Task: estimate the HSE06+D3 result for TlBi4In7S18 (Pm).
Answer: theoretical minimum direct energy gap 2.28 eV and energy relative to competing phases 26 meV atom⁻¹

Q: What does r2SCAN meta-GGA give for a (001) slab of orthorhombic Ba₆Ag₅ (Immm, #71)?
A: The work function Φ is 2.18 eV.

Q: What does r2SCAN meta-GGA give for monoclinic Ni₈OSe₁₅ (Cm, #8)?
A: The shear modulus μ is 47 GPa and the elastic modulus (E) is 117 GPa.

Task: estimate the r2SCAN meta-GGA result for monoclinic AgCu₅Pt₆O₁₂ (P2/m, #10).
Answer: shear modulus μ 43 GPa and elastic modulus (E) 119 GPa

Task: estimate the an estimate of Ce³⁺'s light (PBEsol ΔSCF and a learned potential's force constants) result for triclinic Ba₈Sr₈Y₈Al₅Si₃O₃₇N₃ (P1, #1) (site: Y1).
Answer: estimated ΔE_Stokes(Ce³⁺) 0.29 eV and estimated bandwidth of each component of the Ce³⁺ emission doublet at 300 K 220 meV

Q: What does HSE06 hybrid DFT give for trigonal Na₃Ge₃SbSi₂O₁₄ (P321, #150)?
A: The theoretical minimum direct energy gap is 4.50 eV and the theoretical band gap including spin-orbit coupling is 4.24 eV.

Task: estimate the r2SCAN meta-GGA result for La15Al16O48 (R32) (remark: the magnetic order is undecided).
Answer: highest magnetic moment on any atom 0.09 Bohr magnetons, spontaneous magnetization 0.03 T, Fermi-level spin polarization magnitude 49 % and ferromagnetic stabilization energy relative to the lowest competing magnetic order 1 meV per magnetic atom

Task: estimate the DFT (PBEsol) result for the (110) surface of TaGa2Si (Cmmm) (remark: perhaps lowered by a distortion).
Answer: surface formation energy 0.70 J/m2

Q: What does r2SCAN+rVV10 give for Cs2LiAlAs2 (Ibam)?
A: The net magnetization is 0.00 μB per atom.

Q: What does HSE06 hybrid DFT give for orthorhombic CsSnAsTe (Pmn2₁, #31)?
A: The theoretical VBM–CBM gap is 0.86 eV.

Task: estimate the r2SCAN meta-GGA result for orthorhombic ordered ZrGe₀.₅Si₁.₅ (Pmma, #51).
Answer: net magnetization 0.00 μB per atom

Q: What does r2SCAN meta-GGA give for monoclinic ordered FeAs₀.₂₅P₀.₇₅ (Pm, #6)?
A: The net magnetization is 0.00 μB per atom.

Q: What does DFT (PBEsol) give for tetragonal VRe₄B₃ (I4/mcm, #140)?
A: The E_form is -0.31 eV atom⁻¹.

Q: What does r2SCAN meta-GGA give for tetragonal CoScCrO₄ (P4₁22, #91)?
A: The highest magnetic moment on any atom is 2.43 Bohr magnetons, the spontaneous magnetization is 0.00 T and the ferromagnetic stabilization energy relative to the lowest competing magnetic order is -68 meV per magnetic atom.

Q: What does derived from a search for surface states (r2SCAN+rVV10) give for orthorhombic PoO(TeO₃) (Pnma, #62) (remark: may differ on a face or cut of like energy)?
A: The surface-to-bulk band gap ratio (semilocal DFT) is 98 %.

Q: What does r2SCAN meta-GGA give for tetragonal V₃FePt₂ (P4/mmm, #123)?
A: The highest magnetic moment on any atom is 1.84 Bohr magnetons, the spontaneous magnetization is 0.00 T, the Fermi-level spin polarization magnitude is 0.00 % and the ferromagnetic stabilization energy relative to the lowest competing magnetic order is -41 meV per magnetic atom.

Task: estimate the r2SCAN meta-GGA result for Sc2Sn3Br12 (P21/m).
Answer: net magnetization 0.00 μB per atom

Task: estimate the r2SCAN+rVV10 result for tetragonal NaLa₅S₈ (I4̄, #82) (face: (0 0 1)).
Answer: average surface energy γ_avg of the Wulff particle 0.88 J/m2, Wulff area fraction of the main facet family 31 %, Wulff shape flatness 1, Wulff shape elongation 1.08, sphericity (Wulff construction) 0.96 and ΔEf (5 nm particle) -2.279 eV atom⁻¹

Q: What does r2SCAN meta-GGA give for a (010) slab of orthorhombic Sc₂GaTe (Cmcm, #63)?
A: The surface formation energy is 0.18 J/m2.

Q: What does r2SCAN meta-GGA give for a (100) slab of orthorhombic Rh₃In₅GaTe (Fmm2, #42)?
A: The surface formation energy is 0.91 J/m2.

Task: estimate the r2SCAN+rVV10 result for orthorhombic Li₆Cd₂ZnSi₃Se₁₂ (Pmn2₁, #31).
Answer: net magnetization 0.00 μB per atom

Q: What does r2SCAN meta-GGA give for MgAl2As2 (P63/mmc)?
A: The cell volume per atom is 21.4 A^3/atom.

Q: What does r2SCAN meta-GGA give for trigonal Ti₄Cd₂C₃ (P3̄m1, #164)?
A: The shear modulus μ is 77 GPa and the elastic modulus (E) is 194 GPa.

Task: estimate the QSGW result for orthorhombic Mg₂CdTe₃ (Cmc2₁, #36).
Answer: minimum direct band gap (QSGW) 3.76 eV

Q: What does r2SCAN meta-GGA give for a (001) slab of monoclinic Ba₁₆GdSc₁₅O₄₀ (Pm, #6)?
A: The surface formation energy is 0.95 J/m2.

Q: What does HSE06 hybrid DFT give for La6Si2O3N6 (P-1)?
A: The theoretical minimum direct energy gap is 1.22 eV and the theoretical band gap including spin-orbit coupling is 0.90 eV.

Task: estimate the r2SCAN meta-GGA result for rhombohedral Ba₃Y₄O₉ (R32, #155).
Answer: E_form -3.46 eV atom⁻¹

Task: estimate the r2SCAN meta-GGA result for orthorhombic Pt₃B (P222₁, #17).
Answer: E_form -0.24 eV atom⁻¹

Q: What does derived from HSE06, and from the study of self-trapping (r2SCAN, with the carrier's self-interaction removed) give for triclinic Li₃Cu(SO₄)₂·2H₂O (P1, #1)?
A: The theoretical Eg − STH level depth is 2.12 eV.

Task: estimate the r2SCAN meta-GGA result for hexagonal HoScRe₃Os (P6₃mc, #186).
Answer: shear modulus μ 63 GPa and elastic modulus (E) 174 GPa

Task: estimate the r2SCAN+rVV10 result for orthorhombic CsHf₈Cu₄Si₈P₄Se₄Br (Cmmm, #65).
Answer: cell volume per atom 18.4 A^3/atom

Task: estimate the HSEsol result for triclinic In₃₂Sb₂Te₁₅S₃₁ (P1, #1).
Answer: theoretical band gap including spin-orbit coupling 1.73 eV, density ρ 4.55 g/cm^3 and energy relative to competing phases 42 meV atom⁻¹